| Compound | Space group | Case | expt. | Functional | Remark | Result |
|---|---|---|---|---|---|---|
| C40 chromium disilicide | P6222 | S_Si defect, 1 of 18 replaced | - | DFT-PBEsol | - | energy of substitution 2.35 eV |
| RuAl2 | Fddd | (100)-oriented surface, 3.5 Å slab | bulk RuAl2 (Fddd): band gap = 0.3 eV (polycrystal, 95% dense, Arrhenius fit of resistivity above 500 K) | hybrid DFT (HSE06) | - | calculated VBM–CBM gap 0.00 eV |
| ScNi2Ge2 | I4/mmm | (100)-oriented surface, 7.7 Å slab | - | hybrid DFT (HSE06) | - | calculated VBM–CBM gap 0.00 eV |
| GaAlAsSb | Pmc21 | (010) surface, 7.2 Å film | - | DFT (r2SCAN) | - | calculated VBM–CBM gap 0.73 eV |
| CuGaSn | R-3m | (10-11)-oriented surface, 11.0 Å slab | - | DFT (r2SCAN) | - | mean NN distance 2.523 Å; slab thickness between the outermost nuclei 10.08 Å; minimum nearest-neighbour distance 2.448 Å |
| Mn3Si2 | R-3m | - | - | PET-OMat-S (machine-learned potential) | - | B0 141 GPa |
| CdGePAs | C2 | In substituting for Ge, 1 in 10 | - | hybrid DFT (HSE06) | - | calculated largest spacing between adjacent energy levels near the Fermi level 0.951 eV; calculated HOMO-LUMO energy gap ΔEHL 0.000 eV |
| Fe7GaAl4 | P-3m1 | (10-10)-oriented surface, 7.0 Å slab | - | DFT (r2SCAN) | doubtful: the cells may differ in a second way, such as a distortion that only some of them made, so their differences needn't come from the stated change | density of states within about 0.2 eV of the Fermi energy 0.505 states/eV per atom; electron spin polarization in an energy window around EF -33.82 %; largest atomic spin magnetic moment 2.846 μB |